Calculations on the (110) surface of Sc4TiO4Se4 (C2/m) (10.1 Å film) with GGA-PBEsol yield an E_surf of 0.8 J/m^2.

With LDA, we obtain for a neutral Zn interstitial in Cd5ZnS2Te4 (Pm) (24-atom cell) (remark: doubtful: the k-points may have missed a band edge, or a crossing of bands) a calculated ε(lowest unoccupied) − ε(highest occupied) of 0.102 eV.

With HSE12, we obtain for the monoclinic Hg2Zn2STe3 (0 1 0) surface (Cm, no. 8) (8.7 Å thick) a VBM depth below vacuum of 6.0 eV.

Calculations on LaIrSb (P-62m) with r²SCAN (remark: without LO-TO splitting) yield an ω_max(Γ) of 172 cm-1.

Calculations on a neutral vacant Au site in rhombohedral Sc4AuAg2In (R-3m, no. 166) (supercell of 32 atoms) with HSE06 yield a D(E) averaged from about 0.4 eV below to about 0.4 eV above EF of 0.567 states/eV per atom.

With r²SCAN+D3(BJ), we obtain for an atomically thin sheet of orthorhombic ZrSSe (Pmn21, no. 31) (2-layer) a VBM depth below vacuum of 6.2 eV.

Calculations on a (10-10) surface slab of AuGa (around 10 angstroms thick, outermost gallium swapped out for lead) with HSEsol+SOC (remark: doubtful) yield a D(E) averaged from about 0.2 eV below to about 0.2 eV above EF of 0.313 states/eV per atom.

With GGA-PBEsol, we obtain for a neutral vacant C site (site 4 of 4) in monoclinic ordered Sn0.125Si0.875C (C2, no. 5) (supercell of 48 atoms) a calculated widest DOS gap near the Fermi level EF of 1.152 eV and a calculated ε(lowest unoccupied) − ε(highest occupied) of 0.038 eV.

Calculations on a neutral Ru-on-Nb antisite in orthorhombic NbRuFePt (Pmmm, no. 47) (32-atom supercell, referenced to the pure elements) with GGA-PBEsol yield a ΔEf of 2.0 eV.

With HSE06+D3(BJ), we obtain for Pb on the Sb site in monoclinic SbSe2 (C2/m, no. 12) (site fraction 1/12) a calculated widest DOS gap near the Fermi level EF of 1.159 eV and a calculated ε(lowest unoccupied) − ε(highest occupied) of 0.000 eV.

Calculations on the (110) surface of MnRu5Al4 (P4/mmm) (4.2 Å film) with LDA (remark: doubtful: it includes the strain energy of another functional's geometry) yield an E_surf of 2.9 J/m^2.

With r²SCAN, we obtain for tetragonal cadmium(II) oxide (CdO) (I4/mcm, no. 140) a volume of 17 Å³/atom. In experiments on CdO (Fm-3m), the volume is 12.95 Å³/atom (diffraction).

Calculations on tetragonal V4Ni5 (I4/mmm, no. 139) with r²SCAN yield an E_form of -0.1 eV per atom.

Calculations on the neutral P self-interstitial in rhombohedral La8AsP3Te4 (R-3m, no. 166) (supercell of 32 atoms) with r²SCAN yield a D(E) averaged from about 0.4 eV below to about 0.4 eV above EF of 0.402 states/eV per atom.

With GGA-PBEsol, we obtain for Cu substituting for Fe in Yb2FeS4 (I41/amd) (1 in 4) (remark: doubtful: the run may have ended in a false, metastable or unconverged electronic or spin state) a D(E) averaged from about 0.4 eV below to about 0.4 eV above EF of 2.671 states/eV per atom, a spin polarisation near the Fermi level of 47.57 % and a total spin moment per cell of 9.264 μB.

Calculations on Ni6InSn (P-6m2) with LDA yield a D(E) averaged from about 0.4 eV below to about 0.4 eV above EF of 1.101 states/eV per atom.

With GGA-PBEsol, we obtain for the tetragonal ordered Mg0.5Zn0.5O (1 0 0) surface (P-4m2, no. 115) (11.3 Å thick) a VBM depth below vacuum of 5.6 eV.

Calculations on the (0 1 0) surface of monoclinic strontium metatantalate (SrTa2O6) (C2/m, no. 12) (3.9 Å thick) with GGA-PBEsol yield an E_surf of 0.8 J/m^2.

With r²SCAN, we obtain for the monoclinic TiVO3 (1 1 0) surface (P21/m, no. 11) (9.8 Å thick) (remark: doubtful: the cells may be in different spin or electronic states, so their differences needn't come from the stated change) an E_surf of 0.9 J/m^2.

Calculations on triclinic In2GaAl3Sb6 (P1, no. 1) with BEEF-vdW yield a calculated widest DOS gap near the Fermi level EF of 0.551 eV and a calculated ε(lowest unoccupied) − ε(highest occupied) of 0.551 eV.

Calculations on Ag on the In site in rhombohedral Sc2Pd4ZnIn (R-3m, no. 166) (site fraction 1/4) with r²SCAN+SOC yield a D(E) averaged from about 0.4 eV below to about 0.4 eV above EF of 0.528 states/eV per atom.

Calculations on a (110) film of EuIn4 (about 9 Å thick, with Sn for the outermost In) with HSE06 (remark: doubtful) yield a D(E) averaged from about 0.2 eV below to about 0.2 eV above EF of 0.307 states/eV per atom.

Calculations on the cubic NbIrCuAl (1 1 0) surface (F-43m, no. 216) (4.3 Å thick) with HSE06 yield a work function Φ of 4.6 eV.

Calculations on the (010) surface of Bi3AsSe3 (P21/m) (4.2 Å film) with HSE12s yield a calculated electronic band gap of 1.3 eV.

Calculations on Ag on the Pb site (site 2 of 3) in monoclinic Pb3CdSnTe5 (Cm, no. 8) (site fraction 1/9) with GGA-PBEsol yield a unit-cell parameter a of 7.729 Å, a b-axis lattice constant of 4.407 Å, a c-axis lattice parameter of 18.26 Å, an average bond length at the dopant site (6 nearest neighbors) of 3.012 Å and a relative variation of the volume per atom of -2.507 %.

Calculations on tetragonal Fe3Pt2Ni7 (P-4m2, no. 115) with EAM (force field) yield an isotropic shear modulus μ (Hill approximation) of 61.13 GPa, a modulus of elasticity (Hill average) of 164.7 GPa, an elastic stiffness constant C11 of 218.5 GPa, an elastic stiffness constant C12 of 158.9 GPa, an elastic stiffness constant C13 of 161.4 GPa and an elastic stiffness constant C33 of 211.3 GPa.

Calculations on Bi on the Au site in orthorhombic Ca2AuN (Cmcm, no. 63) (25% Bi doping) with GGA-PBEsol (remark: doubtful: the moment doesn't fit the electron count, so bands are partly filled on this k-mesh) yield a total spin moment per cell of 0.677 μB and a highest spin magnetic moment among all atomic sites of 0.082 μB.

With HISS, we obtain for the (110) surface of IrGeP (Pmn21) (10.1 Å film) (remark: doubtful) a work function Φ of 5.1 eV.

Calculations on the cubic IrCoGe2 (1 1 0) surface (Fm-3m, no. 225) (8.5 Å thick) with GGA-PBEsol yield a D(E) averaged from about 0.2 eV below to about 0.2 eV above EF of 0.611 states/eV per atom and a highest spin magnetic moment among all atomic sites of 0.365 μB.

Calculations on rhombohedral Ca2RuAgO6 (R3, no. 146) with LDA yield a highest spin magnetic moment among all atomic sites of 0.770 μB.

With r²SCAN, we obtain for the (010) surface of TiV2WN2 (Imm2) (6.3 Å film) a D(E) averaged from about 0.2 eV below to about 0.2 eV above EF of 0.771 states/eV per atom.

Calculations on trigonal Sc2MnRh3 (P-3m1, no. 164) with r²SCAN yield a magnetization M of 0.8 μ_B/atom.